Computed values

1. O2 Zr1 (I4/m): PET-OMat-S (machine-learned potential) bulk modulus 71 GPa [measured: O2 Zr1 (P21/c): bulk modulus 187 GPa (single crystal, average of single-crystal elastic constants from Brillouin scattering)]
2. B2Al3P4As (R3m): PET-MAD-S 1.6 (machine-learned potential) bulk modulus 94 GPa
3. O6 Pb2 Sc1 V1 (Amm2), using the Pb2ScNbO6 cell parameters: DFT (PBEsol) bulk modulus 77 GPa
4. Ga3Al2Sb3Bi2 (R3m): PET-OMat-S (machine-learned potential) bulk modulus 40 GPa
5. Ag2 Cl1 F1 (P4/mmm): DFT (PBE) bulk modulus 47 GPa
6. wurtzite GaN (P63mc): DFT (PBE) bulk modulus 174 GPa [measured: bulk modulus 195 GPa (wurtzite)]
7. double perovskite Cs2InSbBr6: DFT (PBEsol) bulk modulus 19 GPa
8. Pt10Tl2AsP (Pmmm): PET-OMAD-S (machine-learned potential) bulk modulus 205 GPa
9. Hf1 N3 Zr2 (P-3m1): PET-OMAD-S (machine-learned potential) bulk modulus 251 GPa
10. Ag9 Bi1 Ga1 In1 (P3m1): PET-OMAD-S (machine-learned potential) bulk modulus 92 GPa
11. Ge2 Sc2 Te5 (P-3m1): rVV10 bulk modulus 36 GPa
12. Al2 As4 Sc1 Y1 (R-3m): PET-OMAD-S (machine-learned potential) bulk modulus 86 GPa
13. cubic perovskite NaSbO3: MACE-MPA-0 (machine-learned potential) bulk modulus 149 GPa
14. Ga2 In4 N1 Sb5 (P3m1): PET-OMAD-S (machine-learned potential) bulk modulus 48 GPa
15. Mo1 Si4 Ti2 V1 (Pmm2): PET-OMAD-S (machine-learned potential) (remark: doubtful: it relaxed to a cell whose proportions differ from the given one's by over 8%) bulk modulus 162 GPa
16. La2LuAlO6 (C2/m): MACE-MPA-0+D3(BJ) (machine-learned potential) bulk modulus 174 GPa